(NH4)2Mn(H2P2O7)2·2H2O (P-1): calculated and measured properties

Volume. Calculations give 9.34 Å³/atom with r²SCAN+U+rVV10. In the lab it is 9.83 Å³/atom (diffraction).